Computed values

formula, symmetry, system, experimental value, method, remark, result
Sb, Pm-3m, -, -, vdW-DF, -, density of states N(E) averaged over approximately EF ± 0.2 eV 0.548 states/eV per atom; average vF 14.87 10⁵ m/s
Ta3Nb2C5, C2/m, +1.2% biaxial strain in the (001) plane, -, SCAN, -, density of states N(E) averaged over approximately EF ± 0.2 eV 0.326 states/eV per atom
Ni₃CoGeSi₃, Pm, -, -, DFT-LDA, "doubtful: the average over energy may be far from the value at the Fermi level itself, and can even change the other way", density of states N(E) averaged over approximately EF ± 0.2 eV 0.279 states/eV per atom
ordered In₀.₅Al₀.₅P₀.₅Sb₀.₅, P3m1, -1.6% biaxial strain in the (10-10) plane, -, r2SCAN meta-GGA, -, density of states N(E) averaged over approximately EF ± 0.2 eV 0.024 states/eV per atom; energy difference ΔE with respect to the unstrained lattice 5.362 meV/atom; mean biaxial stress (tension positive) -2.000 GPa
CrWSi₄, Cmmm, +0.8% biaxial strain in the (001) plane, -, DFT-LDA, -, density of states N(E) averaged over approximately EF ± 0.2 eV 0.118 states/eV per atom; mean biaxial stress (tension positive) 4.372 GPa
AlAg₆Sb, Pmm2, -, -, DFT (PBE), -, density of states N(E) averaged over approximately EF ± 0.2 eV 0.278 states/eV per atom
Mo, Im-3m, -, "shear modulus = 126 GPa (bcc), Young's modulus = 330 GPa (annealed), C11 = 460 GPa (single crystal, 293 K, ultrasonic), C12 = 163 GPa (body-centered cubic, quoted earlier experiment)", DFT (PBE), -, density of states N(E) averaged over approximately EF ± 0.2 eV 0.629 states/eV per atom; average vF 7.770 10⁵ m/s; Hill shear modulus 118.7 GPa; polycrystalline Young's modulus (Hill) 309.1 GPa; elastic constant C11 461.6 GPa; elastic constant C12 159.1 GPa
Ge₂CoZnS₄, P4/mmm, -, -, DFT (PBEsol), -, density of states N(E) averaged over approximately EF ± 0.2 eV 0.511 states/eV per atom; spin polarization near EF -53.84 %
InAuMg₂, Pmm2, -, -, LAK, -, density of states N(E) averaged over approximately EF ± 0.2 eV 0.296 states/eV per atom; average vF 10.62 10⁵ m/s
SnCd₅, R32, +1% biaxial strain in the (0001) plane, -, DFT (PBEsol), -, density of states N(E) averaged over approximately EF ± 0.2 eV 0.403 states/eV per atom; mean biaxial stress (tension positive) 1.083 GPa
PbAgKN₂, P4̄m2, -, -, r²SCAN+rVV10, -, density of states N(E) averaged over approximately EF ± 0.2 eV 0.993 states/eV per atom
ordered NiGe₀.₂₅Si₀.₇₅, Pm, +1% biaxial strain in the (001) plane, -, r2SCAN meta-GGA, -, density of states N(E) averaged over approximately EF ± 0.2 eV 0.253 states/eV per atom
YPd3Ge, P4mm, +3% biaxial strain in the (001) plane, -, DFT (PBEsol), -, density of states N(E) averaged over approximately EF ± 0.2 eV 0.558 states/eV per atom; energy difference ΔE with respect to the unstrained lattice 12.10 meV/atom; mean biaxial stress (tension positive) 3.300 GPa
CoRuSi₂, P4/mmm, -1.5% biaxial strain in the (001) plane, -, DFT (PBEsol), -, density of states N(E) averaged over approximately EF ± 0.2 eV 0.504 states/eV per atom; energy difference ΔE with respect to the unstrained lattice 8.265 meV/atom; mean biaxial stress (tension positive) -7.458 GPa
BiPdAuIn, F4̄3m, -, -, r²SCAN+rVV10, -, density of states N(E) averaged over approximately EF ± 0.2 eV 0.804 states/eV per atom; average vF 5.321 10⁵ m/s
InCuS₂, C2/m, -, -, DFT (PBE), -, density of states N(E) averaged over approximately EF ± 0.2 eV 0.291 states/eV per atom; average vF 3.870 10⁵ m/s
Bi₂ZrCa, R3̄m, -, -, BLYP, -, density of states N(E) averaged over approximately EF ± 0.2 eV 0.272 states/eV per atom; average vF 4.651 10⁵ m/s
CoFeMo₄B₄, P4/m, -1% biaxial strain in the (110) plane, -, DFT-LDA, -, density of states N(E) averaged over approximately EF ± 0.2 eV 0.589 states/eV per atom; spin polarization near EF -12.68 %; largest atomic spin magnetic moment 1.984 μ_B
CoSi, Fm-3m, -, -, revPBE, -, density of states N(E) averaged over approximately EF ± 0.2 eV 0.785 states/eV per atom; average vF 4.208 10⁵ m/s; total energy with respect to the P213 structure 693.1 meV/atom
SnCdCu₂O₄, P3̄m1, +3.6% shear strain between [1-100] and [11-20], -, DFT (PBEsol), doubtful, density of states N(E) averaged over approximately EF ± 0.2 eV 0.429 states/eV per atom
AuPd₆Fe, P4/mmm, +1% biaxial strain in the (110) plane, -, DFT (PBE), -, density of states N(E) averaged over approximately EF ± 0.2 eV 0.989 states/eV per atom; spin polarization near EF -33.51 %; largest atomic spin magnetic moment 3.305 μ_B; energy difference ΔE with respect to the unstrained lattice 2.493 meV/atom; mean biaxial stress (tension positive) 2.593 GPa
YDyN₂, P4/mmm, -, -, LAK, -, density of states N(E) averaged over approximately EF ± 0.2 eV 1.135 states/eV per atom; average vF 0.801 10⁵ m/s; spin polarization near EF -96.26 %; largest atomic spin magnetic moment 4.747 μ_B
TiAlGeN, P6̄m2, -, -, rev-vdW-DF2, doubtful, density of states N(E) averaged over approximately EF ± 0.2 eV 0.335 states/eV per atom
PbSrTa2O6, P4/mmm, -, -, vdW-DF-cx, doubtful, density of states N(E) averaged over approximately EF ± 0.2 eV 0.371 states/eV per atom
simple cubic Sn, -, at 1 GPa, -, r2SCAN meta-GGA, doubtful, density of states N(E) averaged over approximately EF ± 0.2 eV 0.542 states/eV per atom; average vF 13.70 10⁵ m/s
Bi, C2/m, -, -, LAK, -, density of states N(E) averaged over approximately EF ± 0.2 eV 0.507 states/eV per atom; average vF 12.22 10⁵ m/s
TaTe2, -, sheet, -, optB86b-vdW, -, density of states N(E) averaged over approximately EF ± 0.2 eV 0.720 states/eV per atom
CaBaNI, Pmm2, at 1 GPa, -, DFT (PBE), -, density of states N(E) averaged over approximately EF ± 0.2 eV 0.144 states/eV per atom
PdPtNi₂, C2/m, -, -, DFT (PBEsol), -, density of states N(E) averaged over approximately EF ± 0.2 eV 1.500 states/eV per atom; average vF 2.577 10⁵ m/s; spin polarization near EF -67.97 %; largest atomic spin magnetic moment 0.780 μ_B
CsCl-type LaHg, Pm-3m, -, -, DFT (PBEsol), -, density of states N(E) averaged over approximately EF ± 0.2 eV 1.385 states/eV per atom; average vF 3.488 10⁵ m/s
LaNi2Sn2, I4/mmm, at 4 GPa, -, DFT-LDA, -, density of states N(E) averaged over approximately EF ± 0.2 eV 0.761 states/eV per atom
Ir₂La₂I, P6₃/mmc, -, -, DFT (PBE), -, density of states N(E) averaged over approximately EF ± 0.2 eV 0.715 states/eV per atom; Hill shear modulus 23.04 GPa; polycrystalline Young's modulus (Hill) 61.35 GPa; elastic constant C11 131.0 GPa; elastic constant C12 90.22 GPa; elastic constant C13 21.74 GPa